DFT results

We ran DFT-r2SCAN on MgCo₄P₁₂O₃₆ (P1, triclinic) and found that its atomic volume is 11.5 Å3/atom.
When MgAlBO₄ (Pnma, orthorhombic) is calculated with DFT-r2SCAN, the atomic volume is 8.7 Å3/atom. As measured, it has a volume of 8.66 Å³/atom (diffraction).
We ran the study of adsorption in HSE06 (starting from r2SCAN's structures) on the (103) facet of Nd₂Cu₃Ga₅ (P-4m2, tetragonal) (remark: on one of two sides that nearly tie) and found that its HSE06 ΔE_ads(S) is -1.991 eV.
When ZnBe2S3 (Cmc21) is calculated with r2SCAN+rVV10, the total (electronic + ionic) dielectric constant ε_0 for screening of a point charge is 7.7.
When the (001) facet of Mn₁₃Fe₂ (P-1, triclinic) is calculated with DFT-r2SCAN, the work function is 4.31 eV.
When the beryllium interstitial (Beᵢ) in GeSiO₄ (P3₁21, trigonal) is calculated with r2SCAN, against HSE06's band edges, the donor ionization energy ΔE_D from the conduction band edge is 2.87 eV and the min(E_T − E_V, E_C − E_T) for the deepest defect level is 2.87 eV.
We ran r2SCAN+rVV10 on HfTa₂Se₆ (C2/m, monoclinic) and found that its ΔE_f is -1.10 eV atom⁻¹.
We ran r2SCAN+rVV10 on Zn₃BeS₄ (R3m, rhombohedral) and found that its degree of flatness of the equilibrium particle shape is 1 and its weighted surface energy of the Wulff shape is 0.66 J/m^2.